DFT results

- Ir₃S₈ [R3̄, rhombohedral]: optB88-vdW density of states within about 0.4 eV of the Fermi level 0.287 states/eV per atom
- Zn₂Si [R3̄m, rhombohedral]: DFT-PBEsol volume 16 Å³/atom
- aluminum arsenide (AlAs), ε_biax = +1% in the (111) plane: DFT-PBEsol volume 23 Å³/atom; vs experimental value: unstrained AlAs (F-43m): volume = 22.67 Å³/atom (diffraction)
- MgCdHg₃S₅ [R3m, rhombohedral], ε_biax = -1.5% in the (101̄0) plane: hybrid DFT (HSE06) computed band gap 1.1 eV
- CdBiS₂I [C2/m, monoclinic]: PET-OMat-S (machine-learned potential) bulk modulus 25 GPa
- Fe₂Pt₃Co [C2/m, monoclinic]: DFT-PBEsol longitudinal speed of sound in a polycrystal 4.941 km/s, transverse speed of sound in a polycrystal 2.667 km/s, elastic Debye temperature 374.0 K
- BaCa₂Sb₂ [P3̄m1, trigonal]: hybrid DFT (HSE06) computed band gap 1.7 eV
- La₂Pd₂Si [Immm, orthorhombic]: r²SCAN+SOC (remark: doubtful: the average over energy may be far from the value at the Fermi level itself, and can even change the other way) density of states within about 0.2 eV of the Fermi level 0.378 states/eV per atom
- α-tantalum hemicarbide, ε_biax = -0.8% in the (112̄0) plane: r²SCAN+SOC (remark: doubtful) mean Fermi velocity 3.821 10⁵ m/s
- GaAl₅SbAs₅ [P3m1, trigonal]: hybrid DFT (HSE06) (remark: without LO-TO splitting) top optical phonon 391 cm-1
- indium(I) sulfide (In₂S) [Cmcm, orthorhombic]: hybrid DFT (HSE06) density of states within about 0.2 eV of the Fermi level 0.153 states/eV per atom
- SrNi₂As₂ [P3̄m1, trigonal]: r²SCAN+SOC density of states within about 0.2 eV of the Fermi level 0.584 states/eV per atom
- RbKPdBr₄ [Pmmm, orthorhombic], under 6 GPa: hybrid DFT (HSE06) computed smallest direct gap 2.271 eV
- Zr2V3Ir [R-3m]: HSEsol (remark: without LO-TO splitting) top optical phonon 359 cm-1
- CuGa₂Te₄ [P4̄2m, tetragonal]: hybrid DFT (HSE06) (remark: doubtful: it includes the strain energy of another functional's geometry) energy of formation -0.3 eV/atom
- AgCuNiSnTe₄ [I4̄, tetragonal]: DFT (r2SCAN) energy of formation -0.1 eV/atom
- ZnIn₄P₄Se [R3m, rhombohedral]: MACE-MPA-0 (machine-learned potential) elastic constant C44 22.19 GPa, Poisson's ratio (Hill average) 0.318, longitudinal speed of sound in a polycrystal 4.634 km/s, transverse speed of sound in a polycrystal 2.392 km/s, elastic Debye temperature 268.6 K
- Pd₂NiSn₄ [R3̄m, rhombohedral]: MACE-MPA-0 (machine-learned potential) volume 21 Å³/atom
- ordered GaSb₀.₂₅P₀.₇₅ [P4̄3m, cubic]: MS-PBEl energy of mixing from GaP and GaSb in the F-43m structure 66.12 meV/atom
- RbTlBa₂Br₆ [R3, rhombohedral]: DFT (r2SCAN) computed band gap 4.7 eV
- HfPb₂GeO₈ [Imm2, orthorhombic]: PET-OMat-S+D3(BJ) (machine-learned potential) bulk modulus 163 GPa
- stannite Ag₂ZnSiSe₄: MACE-MPA-0 (machine-learned potential) volume 25 Å³/atom
- Na₂AlGaS₄ [I4̄2m, tetragonal], at the lattice parameters of Na₂AlGaSe₄: r²SCANh computed band gap 3.6 eV
- RuMo₃C₂N₂ [P3̄m1, trigonal]: MACE-MPA-0 (machine-learned potential) energy of formation 0.0 eV/atom